Computed values

MACE-MPA-0 (machine-learned potential) run on Pd₂AuIn₄ in C2/m, No. 12 finished: volume = 23 Å³ per atom
r2SCAN run on Zr₃TiC in Pm-3m, No. 221 finished: volume = 19 Å³ per atom
r2SCAN run on Pb2Sn2SeSTe2 in Pm finished: volume = 31 Å³ per atom
optB88-vdW run on Sb in C2/m finished: volume = 34 Å³ per atom; vs lab value: Sb (R-3m): volume 30.20 Å³/atom (diffraction)
LDA run on CaHgF₄ in P4/mmm, No. 123, 1 + 1 superlattice finished: volume = 13 Å³ per atom
HSE06 run on Hf2ZrS6 in Cm, +2% uniaxial strain along [100] finished: volume = 23 Å³ per atom
rVV10 run on ordered Al₂Se₁.₅S₁.₅ in Cm, No. 8, +1% uniaxial strain along [001] finished: volume = 22 Å³ per atom
PBEsol run on ordered K₀.₇₅Rb₀.₂₅F₂ in Immm, No. 71 finished: volume = 17 Å³ per atom
HSE03 run on Al₅N₂P₂As in R3m, No. 160, -3% uniaxial strain along [1-100] finished: volume = 16 Å³ per atom
HSE06+D3(BJ) run on RhPI2 in P3m1 finished: volume = 25 Å³ per atom
r2SCAN run on La₂Ru₄ZnSi₃ in P-4m2, No. 115 finished: volume = 18 Å³ per atom
PBEsol run on vacancy-ordered double perovskite Cs₂TeI₆ finished: volume = 43 Å³ per atom
r2SCAN run on Pd₂AgB in R3m, No. 160 finished: volume = 14 Å³ per atom
PET-OMAD-S (machine-learned potential) run on Nb₂V₃Zn in Amm2, No. 38 finished: volume = 15 Å³ per atom
PBEsol run on ZnBiTe in Pmn2₁, No. 31 finished: volume = 27 Å³ per atom
PBEsol run on ordered Ge₀.₃₇₅Si₀.₆₂₅ in P-4m2, No. 115, +1.2% biaxial strain in the (110) plane finished: volume = 21 Å³ per atom
PBEsol run on Sc₆In₂CN in Fm-3m, No. 225 finished: volume = 18 Å³ per atom
BEEF-vdW run on SrAuIn₂Ge in I4mm, No. 107 finished: volume = 26 Å³ per atom
r2SCAN run on ordered Zn₀.₅Hg₀.₅Se₀.₂₅Te₀.₇₅ in P3m1, No. 156 finished: volume = 31 Å³ per atom
LAK run on Ta₂TiN₃ in P-62c, No. 190 finished: volume = 11 Å³ per atom
PBEsol run on Ta₂Al₃Sn in Fmmm, No. 69 finished: volume = 21 Å³ per atom
r2SCAN run on MgFeF₆ in R-3, No. 148 (remark: doubtful: two programs disagree under PBEsol) finished: volume = 12 Å³ per atom
PBEsol run on ordered In₀.₅Ga₀.₂₅Al₀.₂₅Sb in Amm2, No. 38 finished: volume = 32 Å³ per atom
PBEsol run on LiGaSTe in Cc, No. 9 finished: volume = 24 Å³ per atom